First-principles data

Crystal  Symmetry  Theory  Remark  Result  experimental value
Bi4Si3O12  I-43d  AM05  -  shear modulus of a randomly oriented polycrystal 51.2 GPa; isotropic modulus of elasticity E 118 GPa; polycrystalline Poisson's ratio ν 0.152; elastic stiffness constant C11 128 GPa; elastic stiffness constant C12 20.5 GPa; elastic stiffness constant C13 20.5 GPa  -
anglesite (PbSO4)  Pnma  SCAN  -  V/N 13 Å³/atom  -
1T-TiSe2  -  SCAN  the same as without the splitting, since it is a metal in SCAN  highest vibrational frequency at Γ including longitudinal-transverse optical splitting 299 cm-1  -
CuCrO2  R-3m  revPBE  -  shear modulus of a randomly oriented polycrystal 51.9 GPa; isotropic modulus of elasticity E 139 GPa; polycrystalline Poisson's ratio ν 0.337; elastic stiffness constant C11 190 GPa; elastic stiffness constant C12 65.5 GPa; elastic stiffness constant C13 121 GPa  C11 242 GPa (experimental value quoted from Aktas et al.)
scheelite-type LiGdF4  -  rev-vdW-DF2  -  elastic stiffness constant C33 151 GPa; elastic stiffness constant C44 36.2 GPa; elastic stiffness constant C66 24.2 GPa  -
inverse spinel MgIn2S4  Imma  DFT (PBE)  -  V/N 23 Å³/atom  MgIn2S4 (Fd-3m): volume 21.80 Å³/atom (diffraction)
SrGeO3  Pm-3m  revPBE+D3  -  ε_inf 5.10  -
ThSi2-type BaGe2  I41/amd  B3LYP  -  formation energy -0.5 eV/atom  -